Compound	Symmetry	Case	Theory	Remark	Result	measured
ordered Zr0.5Ti0.5MoSi	Pmn21	-	vdW-DF-cx	doubtful: it includes the strain energy of another functional's geometry	formation energy per atom -0.7 eV atom⁻¹	-
Ti2RuNiBi2	I-42d	+1.6% biaxial strain in the (001) plane, other dimensions held	r²SCAN+SOC	-	orientationally averaged effective hole mass (harmonic average) 0.693 m_e; elastic strain energy 8.762 meV/atom; average in-plane normal stress (+ tensile, − compressive) 4.367 GPa	-
TaScCa2O6	Fm-3m	-	DFT-PBEsol	-	formation energy per atom -3.2 eV atom⁻¹	-
VWAl	P3m1	-	rev-vdW-DF2	-	N(E) within ~0.2 eV of EF 0.459 states/eV per atom; average Fermi velocity 3.848 10⁵ m/s	-
Al4Cu2Rh	Cmmm	-	DFT-r2SCAN	-	formation energy per atom -0.5 eV atom⁻¹	-
CuAg2NTe4	P-42c	-	DFT-HSE06	-	N(E) within ~0.4 eV of EF 0.251 states/eV per atom	-
Ga2Hf4S	C2/m	-	PET-OMat-S (machine-learned potential)	-	V/N 19 Å³ per atom	-
Ru2ZrN	P4/nmm	lattice parameters set to ZrNb2N values	DFT-r2SCAN	doubtful	compression modulus 105 GPa	-
Ag3AsO4	C2/c	-	SevenNet-0 (machine-learned potential)	-	V/N 15 Å³ per atom	Ag3AsO4 (P-43n): volume = 14.31 Å³/atom (diffraction)
Fe2Y3B2N3	I4/mmm	non-spin-polarized	DFT-PBEsol	-	cell parameter a 3.407 angstrom; unit-cell edge length c 20.18 angstrom; ρ_calc 6.267 g/cc; mean distance to the closest neighbouring atom 1.974 angstrom	-
TaBaP2	R-3m	-	DFT-HSE06	-	theoretical band gap 0.0 eV	-
ordered In0.8Al0.2P0.8Sb0.2	Imm2	-	SevenNet-l3i5 (machine-learned potential)	-	V/N 27 Å³ per atom	-
WSi	P213	+3% axial strain in the [111] direction	DFT-HSE06	-	theoretical band gap 0.0 eV	-
Zr2LaKO6	P4/mmm	-	DFT (LDA)	-	theoretical band gap 3.0 eV	-
AlZnNi4Hf2	P-3m1	-	DFT-r2SCAN	-	cell parameter a 4.047 angstrom; unit-cell edge length c 7.960 angstrom; ρ_calc 10.06 g/cc; mean distance to the closest neighbouring atom 2.492 angstrom	-
FeIn3	P42/mnm	-	PET-OMat-S (machine-learned potential)	-	V/N 21 Å³ per atom	-
Mg3Se2S	Pm	-	DFT-r2SCAN	-	cell parameter a 7.176 angstrom; length of lattice vector b 4.143 angstrom; unit-cell edge length c 10.34 angstrom; ρ_calc 2.919 g/cc; mean distance to the closest neighbouring atom 2.501 angstrom; conventional unit-cell parameter β 103.4 deg	-
C18H12N6NiS4	P-1	at 4 GPa	r²SCAN+D3(BJ)	-	V/N 10 Å³ per atom	C18H12N6NiS4 (P-1) at ambient pressure: volume = 12.44 Å³/atom (100 K, diffraction)
Sn2SrTe3	Immm	-	DFT-r2SCAN	-	theoretical band gap 0.8 eV	-
Ga3Al2P4As	R3m	+1.5% biaxial strain in the (0001) plane	GFN1-xTB (tight binding)	-	V/N 23 Å³ per atom	-
Al2TiBi3O9	P-3m1	-	DFT-PBEsol	doubtful: the cells may be in different spin or electronic states, so their differences needn't come from the stated change	N(E) within ~0.4 eV of EF 0.258 states/eV per atom	-
Mg7Pd3	Im-3m	-	PET-OMat-S (machine-learned potential)	without LO-TO splitting	highest phonon wavenumber at q = 0 (without LO–TO splitting) 284 cm^-1	-
ordered CaMg0.5Hg0.5P2	I-4m2	-	SOGGA	-	N(E) within ~0.2 eV of EF 0.213 states/eV per atom	-
CuCrO2	P63/mmc	+1.5% biaxial strain in the (0001) plane	DFT-PBEsol	-	strain along the (0001) plane normal -0.882 %	-
Sc6N	P-31m	-	DFT-r2SCAN	-	N(E) within ~0.2 eV of EF 1.585 states/eV per atom	-
KAlSe2	I4/mcm	+1.2% biaxial strain in the (001) plane	HSE06+BSE	-	reflectivity R(λ = 589 nm) 17.14 %; 589 nm refractive index 2.413	-
VO2	Pbcn	-	DFT-r2SCAN	-	N(E) within ~0.4 eV of EF 0.339 states/eV per atom; spin polarization ratio near the Fermi energy 99.96 %; maximum local spin moment 1.141 μB	-
C6H5BrN2	P-1	4 GPa	DSH	-	theoretical direct band gap 4.000 eV	-
FeCu2GeSe4	Pmn21	-	PBEsol+DMFT	not the ground state	largest long-lived d-shell local moment in the paramagnetic state 3.831 μB; maximum equal-time d-shell moment 3.874 μB	-
Sb2S3	R-3c	1 GPa	DFT-r2SCAN	-	CBM effective mass 0.26 m_e	-
Ag5LaSe4	C2/m	(100) in-plane biaxial strain of +1.6%	DFT-HSE06	-	theoretical direct band gap 0.660 eV	-
Co2Ru3	I4/mmm	-2.4% axial strain in the [001] direction	DFT (LDA)	-	elastic strain energy 6.427 meV/atom; longitudinal stress in uniaxial tension (+) or compression (−) -6.996 GPa	-